MoCd4 in Im-3m, cubic; LDA; enthalpy of formation 0.72 eV per atom
BaCu2TiS3Se in P1, triclinic; r2SCAN; volume 23.5 Å³ per atom
HfMoSi in Fmmm, orthorhombic; HSE06; enthalpy of formation -0.49 eV per atom
LiGaC in F-43m, cubic; revM06; calculated lowest direct band-gap energy E_dir 4.538 eV
La6P4SeS in C2/m, monoclinic; AM05 (remark: doubtful: it includes the strain energy of another functional's geometry); enthalpy of formation -1.80 eV per atom
Cd2LaZn3 in P6/mmm, hexagonal; M06-SX; electronic density of states near the Fermi level (within about 0.2 eV) 0.263 states/eV per atom
BaHgSe2 in Amm2, orthorhombic, +2% uniaxial strain parallel to [100]; EV93; calculated Eg 1.45 eV [experiment: unstrained BaHgSe2 (Pmc21): band gap = 1.56 eV (optical diffuse reflectance spectroscopy)]
BiGaF6 in R-3, rhombohedral, biaxially strained by -1% in the (11-20) plane; LDA; elastic strain energy 0.576 meV/atom; avg. in-plane stress (+ = tension) -0.690 GPa
Cd5MgSSe5 in R3, rhombohedral; PBEsol (remark: doubtful); static dielectric constant κ 9.9
zinc-blende BeSe in F-43m, cubic, biaxially strained by +1.6% in the (110) plane; HSE06; calculated Eg 3.45 eV [experiment: unstrained BeSe (F-43m): band gap = 4.2 eV]
TaMnIrNi in Pmmm, orthorhombic; r²SCAN+rVV10; volume 13.6 Å³ per atom
Ga2O3 in R3m, rhombohedral; B1WC; calculated lowest direct band-gap energy E_dir 3.421 eV [experiment: Ga2O3 (β, C2/m): smallest direct gap = 4.9 eV (ARPES)]